Computed values

trigonal TiGe₃S₄Se₄ in P3m1, No. 156, at 1 GPa / BEEF-vdW / atomic volume: 22.0 Å^3/atom
RhIn2 in Fm-3m / rSCAN / density of electronic states g(E) within roughly 0.2 eV on either side of the Fermi level: 0.494 states/eV per atom / average vF: 8.890 10⁵ m/s
tetragonal MnCoZn₂ in I4/mmm, No. 139, at 9 GPa / LDA / density of electronic states g(E) within roughly 0.2 eV on either side of the Fermi level: 0.571 states/eV per atom / average vF: 4.366 10⁵ m/s / near-EF spin polarization: -35.56 % / largest atomic spin magnetic moment: 2.787 μB / spin-orbit-induced magnetic anisotropy energy (positive for an easy axis): 0.103 meV per atom / Ku: 1.490 MJ/m³
tetragonal Ti₂CrIr₂NiAl₂ in P4̄m2, No. 115 / PBEsol / minimum optical phonon frequency ω_min at the Γ point (imaginary modes negative): 115.7 cm^-1
LiO2Br in Cmcm / r2SCAN+D3(BJ) / atomic volume: 14.5 Å^3/atom
Ta5Mn4Ir in P4/mmm, +2.4% uniaxial strain along [110], other dimensions held / PET-OMat-S (machine-learned potential) / E_strained − E_unstrained: 8.241 meV per atom / uniaxial tensile stress (negative in compression): 7.313 GPa
tetragonal Sc₂CoIn₈ in P4/mmm, No. 123 / PBEsol / atomic volume: 21.0 Å^3/atom
GeSeTe, sheet / r2SCAN+rVV10 / average nearest-neighbour interatomic distance: 2.652 Å / lattice parameter along the a axis: 3.688 Å / ⟨d⟩ from the Ge site to its 6 NNs: 2.691 Å
rhombohedral HgPbF₆ in R3̄, No. 148 / PBEsol / calculated bandgap energy: 1.26 eV
V2Ir in Fd-3m / BEEF-vdW / atomic volume: 13.5 Å^3/atom
LaPtPb2Si in I4mm, +2.4% uniaxial strain along [110], other dimensions held / HSE12 / calculated bandgap energy: 0.00 eV
H4FeO2Cl2 in C2/m, +1.5% uniaxial strain along [001] / B3LYP / total magnetic moment per atom: 0.44 μB per atom [experimental value: unstrained H4FeO2Cl2 (C2/m): saturation moment per atom 0.4722 μB (in a saturating field, 4 K, static-field magnetization)]
MnNi2Al3 in P4/mmm / PET-OMat-S (machine-learned potential) / atomic volume: 12.4 Å^3/atom
orthorhombic La₃Rh₄Ge₄ in Immm, No. 71, +3% biaxial strain in the (001) plane, other dimensions held / r2SCAN / average nearest-neighbour interatomic distance: 2.714 Å / shortest Ge–X distance (X in the first shell): 2.503 Å / longest Ge–neighbour distance in the first coordination sphere: 2.566 Å
cubic Ir₇In in Fm3̄m, No. 225 / HSEsol (remark: doubtful) / density of electronic states g(E) within roughly 0.2 eV on either side of the Fermi level: 0.430 states/eV per atom
monoclinic YNbS₄ in C2/c, No. 15 / MACE-MPA-0 (machine-learned potential) / Hill-averaged shear modulus GH: 21.15 GPa / Hill-averaged Young's modulus: 56.46 GPa / ν_VRH: 0.335 / vL (polycrystal): 4.673 km/s / transverse elastic wave velocity in the polycrystal: 2.329 km/s / Debye temperature (elastic): 277.6 K
monoclinic C₂H₈N₆NiS₂ in P2₁/c, No. 14, at 2 GPa / HSE06 / calculated direct gap Eg,dir: 3.285 eV
monoclinic CsGaSe₂ in C2/c, No. 15 / r2SCAN / hole effective mass (harmonic mean over directions): 1.532 m₀ / Hill-averaged shear modulus GH: 6.99 GPa / Hill-averaged Young's modulus: 17.97 GPa / ν_VRH: 0.285 / vL (polycrystal): 2.332 km/s
monoclinic iron monosilicide in P2₁/c, No. 14, -0.8% uniaxial strain along [100] / vdW-DF2 / total magnetic moment per atom: 0.41 μB per atom [experimental value: unstrained FeSi (phase not stated): saturation moment per atom 0.1 μB (5 K, disordered alloy, per Fe atom, magnetisation measurements)]
hexagonal cesium bifluoride in P6₃/mmc, No. 194 / TASK (remark: doubtful) / hole effective mass (harmonic mean over directions): 5.743 m₀
PtCu3 in Pm-3m, -1.5% uniaxial strain along [110] / rVV10 (remark: doubtful) / average vF: 5.078 10⁵ m/s
GeH2ClI in Pna21, at 4 GPa / HSE06+D3 / longest I–neighbour distance in the first coordination sphere: 2.516 Å / volume strain εV: -28.27 %
KMn2Br7 in Cmmm / PBEsol (remark: not the ground state) / total magnetic moment per atom: 0.80 μB per atom
cubic WGa₁₂ in Im3̄, No. 204 / SevenNet-l3i5 (machine-learned potential) / atomic volume: 17.9 Å^3/atom